{"formula": "MgSiN2", "sg": "P3m1", "xc": "DFT (PBE)", "remark": "without LO-TO splitting", "highest phonon wavenumber at q = 0 (without LO–TO splitting) [cm-1]": 1024, "measured": "MgSiN2 (wurtzite-derived orthorhombic, Pna21): highest zone-centre phonon 1026 cm⁻¹ (powder, Raman)"}
{"formula": "Ga2SeS", "case": "ultrathin sheet, in-plane strain: +2%, biaxial", "xc": "DFT (PBEsol)", "remark": "without LO-TO splitting", "highest phonon wavenumber at q = 0 (without LO–TO splitting) [cm-1]": 333}
{"formula": "half-Heusler TiPtGe", "case": "(111) in-plane biaxial strain of -1%", "xc": "DFT (PBE)", "remark": "without LO-TO splitting", "highest phonon wavenumber at q = 0 (without LO–TO splitting) [cm-1]": 245}
{"formula": "ZnAl2SnO6", "sg": "P-3m1", "xc": "SevenNet-l3i5+D3(BJ) (machine-learned potential)", "remark": "without LO-TO splitting", "highest phonon wavenumber at q = 0 (without LO–TO splitting) [cm-1]": 878}
{"formula": "KZnP", "sg": "P6_3/mmc", "case": "+2% (0001) biaxial strain, out-of-plane dimension fixed", "xc": "revPBE", "remark": "without LO-TO splitting", "highest phonon wavenumber at q = 0 (without LO–TO splitting) [cm-1]": 264}
{"formula": "PbCdSeTe", "sg": "R3m", "xc": "AM05", "remark": "without LO-TO splitting", "highest phonon wavenumber at q = 0 (without LO–TO splitting) [cm-1]": 128}
{"formula": "InGa2Al3Sb6", "sg": "Pm", "xc": "MACE-MPA-0 (machine-learned potential)", "remark": "without LO-TO splitting", "highest phonon wavenumber at q = 0 (without LO–TO splitting) [cm-1]": 293}
{"formula": "hexagonal CsMgCl3", "sg": "P63/mmc", "case": "-0.5% biaxial strain in the (0001) plane", "xc": "DFT (PBE)", "remark": "without LO-TO splitting", "highest phonon wavenumber at q = 0 (without LO–TO splitting) [cm-1]": 362}
{"formula": "anatase (TiO2)", "case": "-2.4% axial strain in the [001] direction", "xc": "Buckingham (force field)", "remark": "without LO-TO splitting", "highest phonon wavenumber at q = 0 (without LO–TO splitting) [cm-1]": 818, "measured": "unstrained TiO2 (anatase, I41/amd): highest zone-centre phonon 639 cm⁻¹ (powder, Raman)"}
{"formula": "D022 NbAl3", "sg": "I4/mmm", "case": "(001) in-plane biaxial strain of +2.25%", "xc": "DFT-LDA", "remark": "without LO-TO splitting", "highest phonon wavenumber at q = 0 (without LO–TO splitting) [cm-1]": 330}
{"formula": "ScInN2", "sg": "R-3m", "xc": "DFT (PBEsol)", "remark": "without LO-TO splitting", "highest phonon wavenumber at q = 0 (without LO–TO splitting) [cm-1]": 582}
{"formula": "Ta2CSi", "sg": "R-3m", "xc": "DFT (PBE)", "remark": "without LO-TO splitting", "highest phonon wavenumber at q = 0 (without LO–TO splitting) [cm-1]": 685}
{"formula": "Heusler MgPd2In", "xc": "DFT (PBEsol)", "remark": "without LO-TO splitting", "highest phonon wavenumber at q = 0 (without LO–TO splitting) [cm-1]": 260}
{"formula": "cubic CdTe", "sg": "F-43m", "case": "+3.6% strain along [001], no Poisson relaxation", "xc": "rSCAN", "remark": "without LO-TO splitting", "highest phonon wavenumber at q = 0 (without LO–TO splitting) [cm-1]": 129, "measured": "unstrained CdTe (F-43m): highest zone-centre phonon 141 cm⁻¹ (Raman scattering)"}
{"formula": "In2GaAs3", "sg": "Imm2", "case": "(001) in-plane biaxial strain of -1%", "xc": "DFT (PBE)", "remark": "without LO-TO splitting", "highest phonon wavenumber at q = 0 (without LO–TO splitting) [cm-1]": 244}
{"formula": "alpha-cristobalite GeO2", "sg": "P4_12_12", "xc": "DFT (PBE)", "remark": "without LO-TO splitting", "highest phonon wavenumber at q = 0 (without LO–TO splitting) [cm-1]": 889, "measured": "GeO2 (rutile-type, P42/mnm): highest zone-centre phonon 873 cm⁻¹ (300 K, micro-Raman spectroscopy)"}
{"formula": "Pt2Ni2GeSi3", "sg": "Pm", "xc": "PET-OMat-S (machine-learned potential)", "remark": "without LO-TO splitting", "highest phonon wavenumber at q = 0 (without LO–TO splitting) [cm-1]": 393}
{"formula": "ZrS2", "case": "ultrathin sheet, in-plane strain: +0.75%, biaxial", "xc": "DFT-LDA", "remark": "without LO-TO splitting", "highest phonon wavenumber at q = 0 (without LO–TO splitting) [cm-1]": 340}
{"formula": "InBiC3N6", "sg": "R3c", "xc": "DFT (PBEsol)", "remark": "without LO-TO splitting", "highest phonon wavenumber at q = 0 (without LO–TO splitting) [cm-1]": 2195}
{"formula": "Ga4PAs2Sb", "sg": "P3m1", "xc": "DFT-LDA", "remark": "without LO-TO splitting", "highest phonon wavenumber at q = 0 (without LO–TO splitting) [cm-1]": 355}
{"formula": "CuBr", "sg": "P4/nmm", "case": "on the lattice of CuI", "xc": "DFT-LDA", "remark": "without LO-TO splitting", "highest phonon wavenumber at q = 0 (without LO–TO splitting) [cm-1]": 156, "measured": "unstrained CuBr (F-43m): highest zone-centre phonon 135 cm⁻¹ (77 K, inelastic neutron scattering)"}
{"formula": "t-ZrO2", "xc": "DFT (PBEsol)", "remark": "without LO-TO splitting", "highest phonon wavenumber at q = 0 (without LO–TO splitting) [cm-1]": 641, "measured": "highest zone-centre phonon 648 cm⁻¹ (tetragonal, powder, Raman spectroscopy)"}
{"formula": "PtTe2", "case": "ultrathin sheet, in-plane strain: +2%, biaxial", "xc": "PET-OMAD-S (machine-learned potential)", "remark": "without LO-TO splitting", "highest phonon wavenumber at q = 0 (without LO–TO splitting) [cm-1]": 180}
{"formula": "L21 NbFe2Al", "case": "(001) in-plane biaxial strain of -0.75%", "xc": "PET-OMat-S (machine-learned potential)", "remark": "without LO-TO splitting", "highest phonon wavenumber at q = 0 (without LO–TO splitting) [cm-1]": 343}
{"formula": "ScLuO3", "sg": "R-3c", "xc": "r2SCAN meta-GGA", "remark": "without LO-TO splitting", "highest phonon wavenumber at q = 0 (without LO–TO splitting) [cm-1]": 628}
{"formula": "marcasite-type FeSe2", "case": "+2% (010) biaxial strain, out-of-plane dimension fixed", "xc": "WC", "remark": "without LO-TO splitting", "highest phonon wavenumber at q = 0 (without LO–TO splitting) [cm-1]": 302}
{"formula": "CaHfSb2S2", "sg": "P4mm", "xc": "PET-MAD-S 1.6 (machine-learned potential)", "remark": "without LO-TO splitting", "highest phonon wavenumber at q = 0 (without LO–TO splitting) [cm-1]": 290}
{"formula": "HfTaW", "sg": "Imma", "xc": "SevenNet-0 (machine-learned potential)", "remark": "without LO-TO splitting", "highest phonon wavenumber at q = 0 (without LO–TO splitting) [cm-1]": 170}
{"formula": "BeCd3Se2Te2", "sg": "P3m1", "xc": "DFT (PBE)", "remark": "without LO-TO splitting", "highest phonon wavenumber at q = 0 (without LO–TO splitting) [cm-1]": 460}
{"formula": "Bi4SbO4Br", "sg": "C2/m", "xc": "MACE-MPA-0 (machine-learned potential)", "remark": "without LO-TO splitting", "highest phonon wavenumber at q = 0 (without LO–TO splitting) [cm-1]": 434}
{"formula": "W2MoSi6", "sg": "C222", "xc": "DFT (PBEsol)", "remark": "without LO-TO splitting", "highest phonon wavenumber at q = 0 (without LO–TO splitting) [cm-1]": 421}
{"formula": "TaNb2V2N5", "sg": "R3m", "xc": "PET-OMAD-S (machine-learned potential)", "remark": "without LO-TO splitting", "highest phonon wavenumber at q = 0 (without LO–TO splitting) [cm-1]": 614}